How well do first-principles methods describe Sr(NO3)2 (Pa-3)?

### Lattice constant a
| source | value | notes |
|---|---|---|
| r2SCAN+rVV10 | 7.698 Å | calculated |
| hybrid DFT (HSE06) | 7.85 Å | calculated |
| DFT (PBEsol) | 7.749 Å | calculated |
| rev-vdW-DF2 | 7.769 Å | calculated |
| DFT (PBE) | 7.924 Å | calculated |
| rVV10 | 7.78 Å | calculated |
| PBE0 | 7.845 Å | calculated |
| LAK | 7.748 Å | calculated |
| DFT (r2SCAN) | 7.768 Å | calculated |
| B3LYP | 7.923 Å | calculated |
| r2SCAN+D3 | 7.727 Å | calculated |
| BEEF-vdW | 7.981 Å | calculated |
| DFT (LDA) | 7.557 Å | calculated |
| revPBE | 8.128 Å | calculated |
| lab | 7.78 Å | 293 K |

### Shear modulus
| source | value | notes |
|---|---|---|
| r2SCAN+D3 | 14.8 GPa | calculated |
| vdW-DF3-opt2 | 14 GPa | calculated |
| vdW-DF2 | 11.4 GPa | calculated |
| DFT (r2SCAN) | 14 GPa | calculated |
| DFT (LDA) | 17.1 GPa | calculated |
| SCAN | 14.3 GPa | calculated |
| DFT (PBE) | 10.5 GPa | calculated |
| RPBE | 6.53 GPa | calculated |
| hybrid DFT (HSE06) | 11.1 GPa | calculated |
| PBE0 | 11.3 GPa | calculated |
| revTPSS | 12.4 GPa | calculated |
| DFT (PBEsol) | 13 GPa | calculated |
| r2SCAN0 | 13.6 GPa | calculated |
| BLYP | 8.32 GPa | calculated |
| lab | 11.5 GPa | 293 K, Hill average of single-crystal elastic constants |
| lab | 13.8 GPa | 298 K, Hill average of single-crystal elastic constants |

### Poisson's ratio
| source | value | notes |
|---|---|---|
| HSEsol | 0.334 | calculated |
| vdW-DF-cx | 0.322 | calculated |
| revTPSS | 0.32 | calculated |
| DFT (PBEsol) | 0.33 | calculated |
| hybrid DFT (HSE06) | 0.341 | calculated |
| B3LYP | 0.349 | calculated |
| DFT (PBE) | 0.338 | calculated |
| DFT (LDA) | 0.335 | calculated |
| BLYP | 0.348 | calculated |
| PBE0 | 0.34 | calculated |
| SCAN | 0.34 | calculated |
| DFT (r2SCAN) | 0.331 | calculated |
| AM05 | 0.326 | calculated |
| revPBE | 0.33 | calculated |
| lab | 0.347 | 293 K, Hill average of single-crystal elastic constants |
| lab | 0.302 | 298 K, Hill average of single-crystal elastic constants |

### C44
| source | value | notes |
|---|---|---|
| SCAN | 20.4 GPa | calculated |
| HSEsol | 18.4 GPa | calculated |
| r2SCAN+D4 | 20.7 GPa | calculated |
| revPBE+D3 | 15.2 GPa | calculated |
| vdW-DF3-opt2 | 20.1 GPa | calculated |
| DFT (PBE) | 13.9 GPa | calculated |
| HSE06+D3 | 18.4 GPa | calculated |
| vdW-DF2 | 16.4 GPa | calculated |
| hybrid DFT (HSE06) | 14.8 GPa | calculated |
| optB88-vdW | 19.7 GPa | calculated |
| DFT (LDA) | 24.2 GPa | calculated |
| DFT (PBEsol) | 18.2 GPa | calculated |
| DFT (r2SCAN) | 19.5 GPa | calculated |
| PBE0 | 15.1 GPa | calculated |
| lab | 14.6 GPa | single crystal, 293 K, ultrasonic |
| lab | 15.9 GPa | cubic, single crystal, 293 K |

### Static dielectric constant
| source | value | notes |
|---|---|---|
| DFT (PBEsol) | 6.34 | calculated |
| r2SCAN+rVV10 | 5.37 | calculated |
| PBE+D3 | 6.36 | calculated |
| r2SCAN0 | 5.45 | calculated |
| r2SCAN+D3 | 5.49 | calculated |
| BLYP | 7.56 | calculated |
| DFT (PBE) | 7.07 | calculated |
| B3LYP | 6.54 | calculated |
| DFT (r2SCAN) | 5.64 | calculated |
| DFT (LDA) | 5.6 | calculated |
| r2SCAN+D4 | 5.51 | calculated |
| hybrid DFT (HSE06) | 6.4 | calculated |
| PBE0 | 6.36 | calculated |
| HSEsol | 5.91 | calculated |
| lab | 5.33 | powder, 292 K, radio-frequency dielectric measurement |
| lab | 5.17 | - |

### C12
| source | value | notes |
|---|---|---|
| DFT (PBEsol) | 29.2 GPa | calculated |
| optB88-vdW | 32.2 GPa | calculated |
| DFT (PBE) | 24.3 GPa | calculated |
| AM05 | 23.8 GPa | calculated |
| HSE06+D3 | 31.1 GPa | calculated |
| RPBE | 13.7 GPa | calculated |
| DFT (LDA) | 39.2 GPa | calculated |
| revPBE | 14.7 GPa | calculated |
| DFT (r2SCAN) | 31.5 GPa | calculated |
| revTPSS | 25.1 GPa | calculated |
| PBE0 | 26.6 GPa | calculated |
| MS2 | 29.5 GPa | calculated |
| hybrid DFT (HSE06) | 26.3 GPa | calculated |
| r2SCANh | 31.4 GPa | calculated |
| lab | 29.21 GPa | cubic, single crystal, 293 K |
| lab | 29.2 GPa | at 293 K |